Task: estimate the SevenNet-l3i5 (machine-learned potential) result for Na4NiPtSe4 (Cm).
Answer: mean atomic volume 22.7 A^3/atom

Task: estimate the DFT-LDA result for MnCu5Sb (P4/mmm).
Answer: mean atomic volume 13.6 A^3/atom

Q: What does r²SCAN give for Al2GaP2As (I4mm) (+0.5% biaxial strain in the (110) plane)?
A: The mean atomic volume is 17.1 A^3/atom.

Task: estimate the SCAN result for B2 TiPd (Pm-3m) (at 2.5 GPa).
Answer: mean atomic volume 15.3 A^3/atom
Experiment gives TiPd (Pm-3m) at ambient pressure a volume of 16.08 Å³/atom (diffraction).